Simulation summary

Ni2AgGa [I4/mmm] by HSE06 → lowest optical phonon frequency at Γ (imaginary shown as negative) 137.8 cm^-1
W₃TiN₄ [Pm, monoclinic] by LDA → density of states within about 0.2 eV of the Fermi energy 0.215 states/eV per atom
Nb₅Mo₃ [P4/mmm, tetragonal] by GGA-PBEsol → K0 218 GPa
PbNi₂Sn₂O₇ [I4/mmm, tetragonal], on the lattice of BaNi2Sn2O7 by r²SCAN → lowest optical phonon frequency at Γ (imaginary shown as negative) -73.92 cm^-1
SrB₂ZrS₃O₃ [P1, triclinic] by r2SCAN+rVV10 (remark: doubtful) → harmonic average of the effective mass of holes over crystal directions 3.218 m0
SnMo₃Se₂Te₆ [P3m1, trigonal] by r2SCAN+rVV10 → formation enthalpy -0.26 eV/atom
VNO₅ [P4/nmm, tetragonal] by PBEsol+U+D3(BJ)-ATM → low-frequency dielectric constant 26.7
M'-type YTaO₄ by SevenNet-0+D3(BJ) (machine-learned potential) → formation enthalpy -3.35 eV/atom [observed: formation enthalpy -2067 kJ/mol (M' monoclinic, powder, 298 K, oxide melt solution calorimetry with literature oxide enthalpies)]
Cd₃Mg₂STe₄ [R3m, rhombohedral] by GGA-PBEsol → Debye characteristic temperature from elastic data 175.1 K
BeZnSe₂ [P4̄m2, tetragonal] by r²SCAN → calculated minimum vertical band gap 3.016 eV
SnSi₆C [P4̄2m, tetragonal] by GFN1-xTB (tight binding) (remark: without LO-TO splitting) → maximum zone-center phonon frequency (no LO-TO splitting) 472 cm^-1
Y₂Sc₂AlN₅ [R3m, rhombohedral] by r²SCAN → V/N 12.0 Å3/atom
TiMoAl₂ [Imm2, orthorhombic] by BEEF-vdW → density of states within about 0.2 eV of the Fermi energy 0.742 states/eV per atom, mean carrier speed at the Fermi energy 2.549 10⁵ m/s
LaPtAsO [P4/nmm] by r²SCAN → theoretical density 9.392 g cm⁻³, average nearest-neighbor distance 2.457 angstrom, cell length a 4.275 angstrom, c-axis length 8.223 angstrom, average of the 4 shortest interatomic distances from the Pt site 2.497 angstrom
CdHg₅Se₃Te₃ [P3m1, trigonal] by GGA-PBEsol → C44 11.24 GPa, Hill-averaged Poisson ratio 0.367, polycrystalline longitudinal sound velocity 2.876 km/s, shear sound speed (polycrystalline) 1.319 km/s, Debye characteristic temperature from elastic data 140.0 K
HfTiGe [Ima2] by LDA → V/N 16.9 Å3/atom